[r2SCAN meta-GGA] Ni3CoGeSi3 (Pm), +2% (010) biaxial strain: volume = 12.2 Å³ per atom
[LAK] Mn2OS (P-6m2), under an applied pressure of 10 GPa: density of states within about 0.2 eV of the Fermi level = 0.068 states/eV per atom, spin polarisation near the Fermi level = -0.42 %, largest spin moment on one atom = 4.495 μB
[DFT-LDA] VTi2HfN4 (P2/m), lattice fixed to that of HfTi2NbN4: density of states within about 0.2 eV of the Fermi level = 0.540 states/eV per atom, spin polarisation near the Fermi level = -0.18 %, largest spin moment on one atom = 0.481 μB
[TPSS] NbHf2VC4 (Pmmm), -1% (001) biaxial strain: density of states within about 0.2 eV of the Fermi level = 0.382 states/eV per atom
[r2SCAN meta-GGA] NiPdCoRu (Pmmm), +3% (001) biaxial strain: density of states within about 0.2 eV of the Fermi level = 0.458 states/eV per atom, spin polarisation near the Fermi level = -31.04 %, largest spin moment on one atom = 2.260 μB
[PET-MAD-S 1.6 (machine-learned potential)] ZrAlN2 (R-3m): lowest optical phonon at the zone centre (negative if imaginary) = 219.6 cm⁻¹
[PBE+U] rubidium iron molybdate (RbFeMo2O8) (P-3m1): energy of formation = -2.08 eV per atom
[DFT (PBEsol)] Si2COS (Cc), -2.4% strain applied along the [010] axis: volume = 15.4 Å³ per atom
[HSEsol] ordered Sn0.25Si0.25Ge0.5 (Pmm2) (remark: doubtful: the gap is so narrow that the bands may be crossed or inverted): calculated smallest direct gap = 0.427 eV
[MACE-MPA-0 (machine-learned potential)] TaLaMg2O6 (R-3), -2% (0001) biaxial strain: energy relative to the unstrained cell = 10.83 meV/atom, mean in-plane stress, positive in tension = -6.701 GPa
[PBE+D3(BJ)] orthorhombic arsenic, uniaxial ε_[001] = +3%, ε_⊥ = 0 (remark: without LO-TO splitting): top optical phonon = 252 cm⁻¹ [measured: unstrained As (orthorhombic black-phosphorus type, Cmce): highest zone-centre phonon 257.9 cm⁻¹ (polarised Raman spectroscopy)]
[PBE+D3(BJ)] ZrSn3S4Se4 (P3m1), -1.2% biaxial strain in the (0001) plane: lattice constant a = 3.679 Å, lattice constant c = 23.95 Å, density = 5.274 g/cm³, mean distance to the nearest neighbour = 2.623 Å, shortest distance from S to its first shell of neighbours = 2.583 Å, longest distance from S to its first shell of neighbours = 2.589 Å